Compound, Symmetry, Case, Theory, Remark, Result, experimental value
monoclinic SbTeI, "C2/m, No. 12", geometry optimized at the r²SCAN+rVV10 level, DD-RSH-CAM with spin-orbit coupling, -, calculated least direct gap 1.47 eV, -
A15 Nb3Sn, -, -, GGA-PBEsol, -, formation energy -0.21 eV per atom, "NbSn0.3333 (alloy, Pm-3n): formation enthalpy -21.59 kJ/mol (298 K, Knudsen effusion mass spectrometry at high temperature)"
KSi2P3, C2/c, -, GGA-PBEsol, -, volume 22.2 Å³ per atom, "volume 22.44 Å³/atom (296 K, diffraction)"
scheelite-type CaWO4, -, -, "HSE06, corrected for spin-orbit coupling", -, calculated band gap 5.79 eV, -
tetragonal Ru2Ge3, -, -, r²SCAN-L, -, lattice constant a 5.764 Å; lattice constant c 9.339 Å, "a = 5.709 Å (tetragonal Ru2Si3 type, x-ray diffraction)"
hexagonal perovskite Ba5Nb4O15, -, structure relaxed at the r²SCAN level, an optimally tuned hybrid with spin-orbit coupling, -, calculated band gap 4.65 eV, "band gap 3.59 eV (powder, UV-vis diffuse reflectance)"
Co2Al5, P63/mmc, -, vdW-DF3-opt2, -, spin moment of Co 0.00 μB, -
GdFeO3, Pnma, -, r²SCAN, -, formation energy -2.76 eV per atom, "formation enthalpy -1360 kJ/mol, or -2.82 eV/atom (298.15 K, solid-state electrochemical cells and DSC)"
cubic Ti4Ni2O, "Fd-3m, No. 227", -, GGA-PBEsol, -, volume 12.5 Å³ per atom, volume 12.98 Å³/atom (diffraction)
chalcopyrite ZnGeP2, "I-42d, No. 122", -, "r²SCAN, harmonic", without LO-TO splitting, highest zone-center phonon frequency 394 cm⁻¹, highest zone-centre phonon 399 cm⁻¹ (optical phonon spectroscopy)
ZrW2O8, P213, -, GGA-PBEsol, -, elastic constant C33 150 GPa; elastic constant C44 25.7 GPa; elastic constant C66 25.7 GPa, "C44 26.2 GPa (alpha, cubic, single crystal, 300 K, pulse-echo ultrasound)"
KNO3 phase II, -, -, HSE06+D3, -, electronic permittivity 2.04, -
normal spinel MgAl2O4, -, -, vdW-DF3-opt2, -, longitudinal speed of sound 9.56 km/s; transverse speed of sound 5.33 km/s; Debye temperature 819 K, "longitudinal speed of sound 9.956 km/s (spinel, single crystal, 298 K, natural ordered spinel, isotropic average from single-crystal elastic constants, resonant ultrasound), transverse speed of sound 5.66 km/s (spinel), Debye temperature 879 K (spinel, 298 K, from elastic constants, from room-temperature elastic data)"
monoclinic Pb7Bi4Se13, "C2/m, No. 12", -, AM05, -, volume 29.0 Å³ per atom, "volume 28.80 Å³/atom (300 K, diffraction)"
triclinic Ba6Al4(B6O13)(B6O14)(BO3)2, "P-1, No. 2", -, BEEF-vdW, -, volume 13.1 Å³ per atom, "volume 12.44 Å³/atom (290 K, diffraction)"
tetragonal Heusler Rh2FeSn, -, -, OFR2, -, spin moment of Rh 0.41 μB; spin moment of Fe 3.20 μB, -